First-principles data

According to r2SCAN, K2BaIrO5 in Immm, No. 71 (at 8 GPa) has a V/N of 14.6 Å³ per atom.

At the SevenNet-l3i5 (machine-learned potential) level, rhombohedral Cr2Se3 in R-3 (-2% biaxial strain in the (0001) plane) shows a V/N of 20.2 Å³ per atom. Experimentally, unstrained Cr2Se3 (R-3) has a volume of 19.49 Å³/atom (diffraction).

According to PBEsol, La4SnAsTe2 in P2/m has a V/N of 32.1 Å³ per atom.

According to r²SCAN+rVV10, IrGa4Al in I4/mcm, No. 140 (biaxially strained by -2.4% in the (001) plane) has a V/N of 15.9 Å³ per atom.

According to CHGNet 0.3.0+D3(BJ) (machine-learned potential), hcp Ar in P63/mmc, No. 194 has a V/N of 40.5 Å³ per atom.

At the rVV10 level, Mo2Re2S7Se in P3m1, No. 156 (at 0.5 GPa) shows a V/N of 18.6 Å³ per atom.

According to r2SCAN, AgInSe2 in R-3m (+2% uniaxial strain along [11-20]) has a V/N of 22.7 Å³ per atom. Experiment gives unstrained AgInSe2 (I-42d) a volume of 27.27 Å³/atom (diffraction).

According to PET-OMat-S (machine-learned potential), Fe5Pb in Cmmm, No. 65 has a V/N of 13.8 Å³ per atom.

At the r2SCAN level, TiV2CrC4 in R3m, No. 160 (remark: doubtful: a missing or small moment may come from starting with too little spin, or none) shows a V/N of 9.1 Å³ per atom.

According to PBEsol, Li5HF4 in R-3m, No. 166 (biaxially strained by +3% in the (0001) plane) has a V/N of 8.4 Å³ per atom.

At the PET-MAD-S 1.6 (machine-learned potential) level, Cd3HgSSe3 in P3m1, No. 156 shows a V/N of 28.2 Å³ per atom.

According to PBEsol, Sc2AsSb in R-3m, No. 166 has a V/N of 22.1 Å³ per atom.

According to PBEsol, Cr2CoB2 in Immm, No. 71 has a V/N of 8.6 Å³ per atom.

According to GFN1-xTB (tight binding), B4NPAs2 in P-4m2, No. 115 has a V/N of 11.0 Å³ per atom.

At the r2SCAN level, La4IrSeS2 in P2/m, No. 10 (+2.4% uniaxial strain parallel to [001]) shows a V/N of 27.3 Å³ per atom.

According to r2SCAN, Mg4In4Ge in Cm, No. 8 has a V/N of 22.8 Å³ per atom.

At the MACE-MPA-0 (machine-learned potential) level, CsVAs2Se7 in C2, No. 5 shows a V/N of 32.5 Å³ per atom.

At the GFN1-xTB (tight binding) level, Ge3Si2C in Cm, No. 8 (biaxially strained by +1% in the (001) plane) shows a V/N of 19.0 Å³ per atom.

At the r2SCAN level, InGa5P2Sb4 in P3m1 shows a V/N of 26.9 Å³ per atom.

At the MACE-MPA-0+D3(BJ) (machine-learned potential) level, C10H8N2S in P-1, No. 2 (at 1.5 GPa) (remark: doubtful: it relaxed to a cell whose proportions differ from the given one's by over 8%) shows a V/N of 9.8 Å³ per atom. In experiments on C10H8N2S (P-1) at ambient pressure, the volume is 10.49 Å³/atom (120 K, diffraction).

According to PBEsol, SrCa2Cu9 in R-3m, No. 166 (biaxially strained by -2% in the (0001) plane) has a V/N of 15.7 Å³ per atom.

At the r2SCAN level, Ta3CrAl2C2 in P3m1, No. 156 (biaxially strained by +2% in the (0001) plane) shows a V/N of 13.8 Å³ per atom.

According to PBEsol, Pb3Zn3S4Te2 in P3m1, No. 156 has a V/N of 27.7 Å³ per atom.

According to OFR2, CaYB2O6 in R-3, No. 148 has a V/N of 12.2 Å³ per atom.